| Crystal | Space group | Case | Theory | Result | observed |
|---|---|---|---|---|---|
| Rb2Cd2SSe2 | C2/m | - | DFT-PBEsol | electron effective mass 0.20 electron masses | - |
| Li<sub>3</sub>As | Pm-3n | on the lattice of Li3P | DFT-PBEsol | lowest optical phonon at the zone centre (negative if imaginary) 139.0 cm⁻¹; birefringence (extraordinary less ordinary index) 0.000 | - |
| MgCu<sub>2</sub>SiS<sub>2</sub>Te<sub>2</sub> | C2 | - | PET-OMAD-S (machine-learned potential) | volume 22.3 Å³ per atom | - |
| TaNi<sub>6</sub>Sn | P4/mmm | - | MACE-MPA-0 (machine-learned potential) | bulk modulus 190 GPa | - |
| wurtzite InN | - | - | DFT-r2SCAN | volume 15.6 Å³ per atom | volume = 15.39 Å³/atom (diffraction) |
| Nb3S5Se | P3m1 | - | rVV10 | lowest optical phonon at the zone centre (negative if imaginary) 20.22 cm⁻¹ | - |
| Sr<sub>4</sub>N<sub>2</sub>HI | R-3m | - | DFT-PBEsol | static dielectric constant 18.4 | - |
| Lu<sub>2</sub>AuCuGe<sub>2</sub> | P3m1 | - | PET-OMAD-S (machine-learned potential) | shear modulus (Hill average) 51.25 GPa; Young's modulus (Hill average) 131.4 GPa; elastic constant C11 178.0 GPa; elastic constant C12 95.31 GPa; elastic constant C13 55.88 GPa; elastic constant C33 146.5 GPa | - |